compound, symmetry, case, theory, result, lab value
Mg8SSe4Te3, #156, -, PET-OMat-S (machine-learned potential), shear modulus (Hill average) 13.43 GPa; Young's modulus (Hill average) 36.25 GPa; elastic constant C11 59.90 GPa; elastic constant C12 33.01 GPa; elastic constant C13 28.20 GPa; elastic constant C33 61.76 GPa, -
AlGaPSb, #156, -, MACE-MPA-0 (machine-learned potential), shear modulus (Hill average) 30.11 GPa; Young's modulus (Hill average) 78.09 GPa; elastic constant C11 99.88 GPa; elastic constant C12 43.67 GPa; elastic constant C13 39.50 GPa; elastic constant C33 134.1 GPa, -
Sn2Cu3Ni3, #6, -, MACE-MPA-0 (machine-learned potential), shear modulus (Hill average) 48.06 GPa; Young's modulus (Hill average) 128.5 GPa; Poisson's ratio (Hill average) 0.337; longitudinal speed of sound in a polycrystal 4.597 km/s; transverse speed of sound in a polycrystal 2.281 km/s; elastic Debye temperature 319.5 K, -
ordered Si0.5Ge0.5, #164, -, Tersoff (force field), shear modulus (Hill average) 55.52 GPa; Young's modulus (Hill average) 137.1 GPa; elastic constant C11 165.4 GPa; elastic constant C12 53.49 GPa; elastic constant C13 40.45 GPa; elastic constant C33 175.9 GPa, -
Zn2CdTe3, #8, ordered Cm structure with 44% unlike-atom pairs, PET-OMat-S (machine-learned potential), shear modulus (Hill average) 18.11 GPa; Young's modulus (Hill average) 47.07 GPa; Poisson's ratio (Hill average) 0.299; longitudinal speed of sound in a polycrystal 3.405 km/s; transverse speed of sound in a polycrystal 1.822 km/s; elastic Debye temperature 191.3 K, -
IrPdGeSi, #31, -, PET-OMat-S (machine-learned potential), shear modulus (Hill average) 72.71 GPa; Young's modulus (Hill average) 190.6 GPa, -
ZnCdCu2O4, #6, -, SevenNet-l3i5 (machine-learned potential), shear modulus (Hill average) 15.16 GPa; Young's modulus (Hill average) 43.36 GPa; Poisson's ratio (Hill average) 0.430; longitudinal speed of sound in a polycrystal 4.615 km/s; transverse speed of sound in a polycrystal 1.612 km/s; elastic Debye temperature 231.2 K, -
AlGa4InN6, #8, -, GFN1-xTB (tight binding), shear modulus (Hill average) 45.56 GPa; Young's modulus (Hill average) 117.6 GPa; Poisson's ratio (Hill average) 0.291; Vickers hardness (empirical estimate) 6.880 GPa; longitudinal speed of sound in a polycrystal 5.463 km/s; transverse speed of sound in a polycrystal 2.967 km/s, -
iron palladium, #166, -, MEAM (force field), shear modulus (Hill average) 47.56 GPa; Young's modulus (Hill average) 130.5 GPa; energy relative to the P3m1 structure -20.37 meV/atom; Poisson's ratio (Hill average) 0.372; longitudinal speed of sound in a polycrystal 4.862 km/s; transverse speed of sound in a polycrystal 2.198 km/s, -
Ti2RuBiO6, #146, -, SevenNet-l3i5 (machine-learned potential), shear modulus (Hill average) 36.51 GPa; Young's modulus (Hill average) 101.3 GPa; elastic constant C11 209.7 GPa; elastic constant C12 145.6 GPa; elastic constant C13 123.5 GPa; elastic constant C33 170.3 GPa, -
SmLa, R-3m, -, SevenNet-0 (machine-learned potential), shear modulus (Hill average) 4.18 GPa; Young's modulus (Hill average) 11.99 GPa; energy relative to the P4/mmm structure 0.21 meV/atom; Poisson's ratio (Hill average) 0.433; longitudinal speed of sound in a polycrystal 2.294 km/s; transverse speed of sound in a polycrystal 0.787 km/s, -
Cu2Co2AsSb, P4mm, -, PET-OMat-S (machine-learned potential), shear modulus (Hill average) 37.99 GPa; Young's modulus (Hill average) 102.7 GPa; elastic constant C11 175.5 GPa; elastic constant C12 69.37 GPa; elastic constant C13 83.73 GPa; elastic constant C33 227.6 GPa, -
rock-salt ZnO, Fm-3m, -, GGA-PBE, shear modulus (Hill average) 59.91 GPa; Young's modulus (Hill average) 160.1 GPa; elastic constant C11 214.9 GPa; elastic constant C12 137.3 GPa; elastic constant C44 80.20 GPa, "ZnO (P63mc): Young's modulus 127 GPa; ZnO (zincite, P63mc): shear modulus 44.2 GPa (polycrystal, 298 K, 99% dense, ultrasonic interferometry)"
lonsdaleite (carbon), #194, -, PET-MAD-S 1.6 (machine-learned potential), shear modulus (Hill average) 493.4 GPa; Young's modulus (Hill average) 1050 GPa; elastic constant C11 1103 GPa; elastic constant C12 83.82 GPa; elastic constant C13 12.26 GPa; elastic constant C33 1187 GPa, "C (Fd-3m): Young's modulus 1140 GPa (single crystal, GHz ultrasonic interferometry); C (diamond, Fd-3m): shear modulus 540 GPa"
Al7N2P3As2, Cm, -, SevenNet-0 (machine-learned potential), shear modulus (Hill average) 34.20 GPa; Young's modulus (Hill average) 91.72 GPa, -
PbTa3S6, #193, -, MACE-MPA-0 (machine-learned potential), shear modulus (Hill average) 33.64 GPa; Young's modulus (Hill average) 86.76 GPa; elastic constant C11 159.1 GPa; elastic constant C12 67.64 GPa; elastic constant C13 26.89 GPa; elastic constant C33 93.80 GPa, -